First-principles data

Ga₂Al₂Sb₃As (space group R3m)
functional: DFT-PBEsol
remark: doubtful: it includes the strain energy of another functional's geometry
formation enthalpy: -0.15 eV per atom

iron monosilicide (space group F4̄3m)
functional: DFT-PBE
remark: doubtful: it includes the strain energy of another functional's geometry
formation enthalpy: 0.75 eV per atom
lab value: FeSi (P213): formation enthalpy -80.39 kJ/mol, or -0.4166 eV/atom (298 K, calorimetry by Körber and Oelsen)

Pb2TiSnO6 (space group Amm2)
functional: optB86b-vdW
remark: doubtful: it includes the strain energy of another functional's geometry
formation enthalpy: -2.10 eV per atom

AgGaSeTe (space group P3m1)
functional: PBE+D3(BJ)
formation enthalpy: 0.01 eV per atom

BiTe3 (space group R3m)
functional: SCAN
remark: doubtful: it includes the strain energy of another functional's geometry
formation enthalpy: 0.09 eV per atom

AgGaSi (space group F-43m)
functional: RPBE
formation enthalpy: 0.17 eV per atom

CaAgO₂ (space group Cmme)
functional: PBE+D4
formation enthalpy: -1.61 eV per atom

WMoN2 (space group P63/mmc)
functional: PET-OMat-S (machine-learned potential)
formation enthalpy: -0.35 eV per atom

Tb3Eu2In3 (space group P63/mcm)
functional: PBE+U
formation enthalpy: -0.24 eV per atom

Ba₂ZrNbO₆ (space group P4/mmm)
functional: SevenNet-0 (machine-learned potential)
formation enthalpy: -3.02 eV per atom

CdSnAl₄O₈ (space group F4̄3m)
functional: DFT-PBE
formation enthalpy: -2.33 eV per atom

Zr₂TiS₆ (space group P3̄m1)
functional: MACE-MPA-0 (machine-learned potential)
formation enthalpy: -1.21 eV per atom